DFT results

At the HSE06 level, Mg1 Pb1 Se2 (space group P$\bar{3}$m1) shows a theoretical smallest direct gap of 1.372 eV and a hole mass (harmonic mean over directions) of 0.273 m_e.
At the LDA level, Ba2 Mg1 Sb2 (space group Cmc2$_{1}$) (at the lattice parameters of Ba$_{2}$MgBi$_{2}$) shows a theoretical smallest direct gap of 0.839 eV.
According to HSE12s, P2Se3 (space group P-3m1) has a theoretical smallest direct gap of 0.746 eV.
At the WC level, SiO2 (space group P21) (at 4 GPa) shows a theoretical smallest direct gap of 5.842 eV. In experiments on SiO2 (P42/mnm) at ambient pressure, the optical gap is 8.75 eV (single crystal, 290 K, optical absorption threshold).
According to evGW0@r²SCAN, Au2 Ge1 S3 (space group Cc) has a theoretical smallest direct gap of 0.926 eV.
At the HSE06 level, Mg6 O8 Zr1 (space group Fm$\bar{3}$m) shows a theoretical smallest direct gap of 6.270 eV.
At the HSE12s level, Ag1 K2 Na1 O2 (space group I4/mmm) shows a theoretical smallest direct gap of 2.770 eV.
At the PBEsol level, Cl1 Sb1 Sr4 Te2 (space group I4/mmm) (-2.4% isotropic strain within the (100) plane) shows a theoretical smallest direct gap of 0.762 eV.
At the HSE06 level, CaSr3S4 (space group P4/mmm) (+3% biaxial strain in the (100) plane) shows a theoretical smallest direct gap of 3.410 eV.
According to HSE06, Al5 As4 In2 P3 (space group R3m) (-3% axial strain in the [0001] direction) has a theoretical smallest direct gap of 2.271 eV.
According to r²SCANh, Ag2 Sr1 Te2 (space group P$\bar{3}$m1) has a theoretical smallest direct gap of 1.903 eV.
According to r2SCAN, Al3 Ga2 P1 Sb4 (space group R3m) (under +3% shear between [0001] and [11$\bar{2}$0]) has a theoretical smallest direct gap of 0.387 eV.